compound & symmetry & case & functional & calculated band gap [eV] & experiment \\
\hline
Fe7Al2 & P-3m1 & - & HSE12s & 0.00 & - \\
Co$_2$VNbTi$_8$ & I4/mmm, #139 & +3% biaxial strain in the (001) plane & HSEsol+SOC & 0.00 & - \\
PbS2 & R-3m & - & LDA (VWN) & 0.00 & - \\
vacancy-ordered double perovskite SnRb$_2$Br$_6$ & - & +1.5% biaxial strain in the (001) plane & PBE0@PBE & 3.05 & - \\
AlLa$_2$CaO & P4/mmm, #123 & - & HSE12s & 0.00 & - \\
B2 AlRh & Pm-3m, #221 & -2% biaxial strain in the (110) plane & r2SCAN & 0.00 & - \\
ZnSiP$_2$ & P-4m2, #115 & - & LDA & 0.65 & ZnSiP2 (I-42d): band gap = 2.13 eV (77 K, pseudodirect, possibly indirect or defect-related; E perpendicular to c, absorption) \\
Mg$_3$HgSTe$_3$ & Amm2, #38 & - & HSEsol & 1.27 & - \\
monoclinic InSe & - & +3.38% shear strain between [010] and [100] & rev-vdW-DF2 & 0.66 & unstrained InSe (hexagonal): band gap = 1.32 eV (30 K) \\
Ga2Al2As3Sb & Fmm2 & - & HISS & 1.67 & - \\
AlIn$_2$N$_3$ & P-3m1, #164 & +1.6% biaxial strain in the (0001) plane & HSE06 & 1.97 & - \\
Hg3S2Se & C2/c & on the lattice of Pb3S2Se & AM05 & 0.26 & - \\
Mg$_3$N$_2$ & P6$_3$/mmc, #194 & +3% biaxial strain in the (0001) plane & HSE06 & 2.37 & unstrained Mg3N2 (Ia-3): band gap = 2.8 eV \\
WNiCuAl & F-43m & - & MN12-SX & 0.00 & - \\
Cs2CdO2 & I4/mmm & on the lattice of Rb2CdO2 & r²SCAN+rVV10 & 2.09 & - \\
GeTiO$_4$ & Cc, #9 & +2% biaxial strain in the (100) plane, other dimensions held & r2SCAN & 4.76 & - \\
Ga$_4$AsSb$_3$ & Pmm2, #25 & - & HSE12 & 0.86 & GaAs0.25Sb0.75 (alloy, F-43m): band gap = 0.68 eV (polycrystal, 300 K, optical) \\
Ba2Zn2SiAl & P-6m2 & - & HSEsol & 0.00 & - \\
CaKClBr$_2$ & Cmcm, #63 & - & LDA & 4.46 & - \\
InBiSb$_2$Te$_6$ & Imm2, #44 & - & HSE06 & 0.00 & - \\
Hg$_2$AgBSe$_4$ & I-4, #82 & +1.6% biaxial strain in the (001) plane, other dimensions held & mBJ & 0.54 & - \\
FeGa & Pm-3m & - & HISS & 0.00 & - \\
IrSrCsH$_6$ & F-43m, #216 & - & HSE12 & 4.63 & - \\
TiZnO$_3$ & P-1, #2 & - & BEEF-vdW & 3.17 & TiZnO3 (R-3): band gap = 3.1 eV \\